Computed values

Calculations on ZnCN2 [I-42d] with DFT-HSE06 yield a theoretical widest gap near the Fermi level of 4.854 eV and a theoretical gap between filled and empty levels of 4.854 eV. Measurements on it find a band gap of 4.32 eV (indirect gap).
With DFT-HSE06, we obtain for monoclinic BeZn₂TeSe₂ [Cm, No. 8] a formation energy of -0.73 eV/atom.
With r2SCAN+SOC, we obtain for a (100)-oriented monoclinic NbPd surface [C2/m, No. 12] (18.1 Å film) a density of states within about 0.2 eV of the Fermi level of 0.814 states/eV per atom.
Calculations on the (001) surface of VNiGe [P21/m] (6.7 Å film) with TM yield a density of states within about 0.2 eV of the Fermi level of 0.667 states/eV per atom.
With DFT-PBEsol, we obtain for the point defect v(Ta)⁰ (site 1 of 3) in monoclinic Ta₃W₃Mo [Cm, No. 8] (28-atom cell, from the pure elements) a formation energy of 3.76 eV.
With SevenNet-0 (machine-learned potential), we obtain for the point defect Oᵢ⁰ in monoclinic Ag₁₀In₃SnSb₂ [Pm, No. 6] (32-atom cell, from the pure elements) a formation energy of -1.13 eV.
With optB88-vdW, we obtain for a neutral Ba vacancy in Ba3ZnO4 [R-3c] (32-atom cell) a theoretical widest gap near the Fermi level of 2.523 eV and a theoretical gap between filled and empty levels of 0.000 eV.
Calculations on Mg substituting for Ag in Pd5AgSi [P4/mmm] (1 in 4) with DFT-HSE06 yield a density of states within about 0.4 eV of the Fermi level of 0.278 states/eV per atom.
With MACE-MPA-0 (machine-learned potential), we obtain for tetragonal ordered Zn₀.₂₅Cd₀.₂₅Hg₀.₅Te [P4̄2m, No. 111] a transverse speed of sound in a polycrystal of 1.499 km/s and an elastic Debye temperature of 152.8 K.
Calculations on a (100)-oriented monoclinic In₃Ga₂Sn₂ surface [C2/m, No. 12] (10.2 Å film) with vdW-DF-C09 (remark: doubtful: it includes the strain energy of another functional's geometry) yield a surface energy of 0.62 J/m2.
Calculations on ZrTiZnGa [I-4m2] with DFT (LDA) yield a density of states within about 0.2 eV of the Fermi level of 0.813 states/eV per atom and a mean Fermi velocity of 3.132 10⁵ m/s.
Calculations on a (001)-oriented tetragonal YbNi₄P₂ surface [P4₂/mnm, No. 136] (8.8 Å film) with DFT-PBEsol yield a work function of 4.21 eV.